Simulation summary

AuBaH$_3$ (#160) by r²SCAN+rVV10 -> volume per atom 15.9 Å³/atom
CdCu$_2$SSeSiTe$_2$ (#8), +1.2% shear strain between [100] and [010] by DFT-HSE06 -> calculated band gap E$_g$ 1.26 eV
CMgScSnTi (#47) by SOGGA -> enthalpy of formation -0.50 eV atom⁻¹
Co$_3$Mn$_2$Tl (#65) by DFT-HSE06 (remark: doubtful: it relaxed to a cell whose proportions differ from the given one's by over 8%) -> total magnetic moment per atom 2.29 μB per atom
Co$_3$Mo (#194), on the lattice of MoRh3 by OFR2 -> calculated band gap E$_g$ 0.00 eV
PtSrTa (#129) by HSE12s (remark: without LO-TO splitting) -> ω$_{max}$(Γ) 186 cm⁻¹
Cu2O (Pn-3m), +3% uniaxial strain along [110] by DFT-HSE06 -> calculated lowest direct band-gap energy E$_{dir}$ 2.040 eV [measured: unstrained Cu2O (cuprite, Pn-3m): band gap = 2.17 eV]
Cu3Al2GaS6 (C2/m) by DFT-HSE06 -> calculated band gap E$_g$ 2.13 eV
BaCa$_2$OSb$_2$Sr (#107), -3.6% biaxial strain in the (001) plane by TASK -> calculated lowest direct band-gap energy E$_{dir}$ 1.552 eV
PbS2 (Pa-3) by DFT-PBEsol -> unit-cell parameter a 6.855 angstrom, theoretical density 5.594 g/cm³, mean nearest-neighbor separation 2.371 angstrom
tetragonal PbTiO3 (P4mm) by DFT-HSE06 -> calculated band gap E$_g$ 3.06 eV
BaMgAlSn2 (I-4m2), +0.75% shear strain between [001] and [100] by DFT-r2SCAN -> mean nearest-neighbor separation 3.028 angstrom, shortest Mg–X distance (X in the first shell) 2.870 angstrom, maximum distance from Mg to its first-shell neighbors 2.878 angstrom
MgCrF6 (R-3) by DFT-PBEsol -> density of states N(E) averaged over approximately E$_F$ ± 0.2 eV 0.875 states/eV per atom, spin polarisation in the vicinity of the Fermi level 100 %, maximum local spin moment 1.698 μB
Ga$_5$In$_2$N$_7$ (#119) by PET-OMAD-S (machine-learned potential) (remark: without LO-TO splitting) -> ω$_{max}$(Γ) 651 cm⁻¹
Ca$_2$P$_2$Sr (#164) by DFT-PBEsol -> hole eff. mass (directional harmonic avg.) 0.678 m0, G$_{VRH}$ 23.85 GPa, Hill-averaged Young's modulus 60.53 GPa, elastic constant C$_{11}$ 79.85 GPa, elastic constant C$_{12}$ 36.22 GPa
CaI$_6$RbSb (#149), -0.75% biaxial strain in the (0001) plane by SG4 (remark: without LO-TO splitting) -> ω$_{max}$(Γ) 191 cm⁻¹
Cu4Hg2SiGeS8 (Pm) by DFT-r2SCAN -> m$_e$* 0.14 m0
MoPt2-type VPt2 (Immm), -2.25% biaxial strain in the (010) plane by HSEsol -> density of states N(E) averaged over approximately E$_F$ ± 0.2 eV 0.449 states/eV per atom, mean Fermi speed 7.078 10⁵ m/s, E$_{strained}$ − E$_{unstrained}$ 18.48 meV per atom, avg. in-plane stress (+ = tension) -10.31 GPa
Sn4SeS3 (Cm) by PET-MAD-S 1.6 (machine-learned potential) (remark: doubtful: it includes the strain energy of another functional's geometry) -> enthalpy of formation -0.48 eV atom⁻¹
GeSi3 (P2/m) by GFN1-xTB (tight binding) -> volume per atom 22.6 Å³/atom
O$_4$PbSr$_3$ (#38) by DFT-PBEsol -> enthalpy of formation -2.39 eV atom⁻¹
O$_4$PtSr$_2$ (#65) by SevenNet-l3i5 (machine-learned potential) -> G$_{VRH}$ 41.69 GPa, Hill-averaged Young's modulus 107.3 GPa, polycrystalline Poisson's ratio ν (Hill average) 0.287, aggregate compressional wave velocity V$_P$ 4.835 km s⁻¹, transverse sound velocity v$_t$ of the polycrystalline aggregate 2.643 km s⁻¹, elastic Debye temperature θ$_D$ 339.5 K
BaAu2SiTe3Se (P1), +1.6% uniaxial strain along [100] by DFT-PBEsol (remark: without LO-TO splitting) -> ω$_{max}$(Γ) 373 cm⁻¹
HfNb$_2$Se$_6$ (#162) by PBEsol+DMFT -> largest lasting magnetic moment of any d shell in the paramagnetic regime 0.228 μB, max. instantaneous d moment 1.713 μB, mass enhancement m*/m 1.148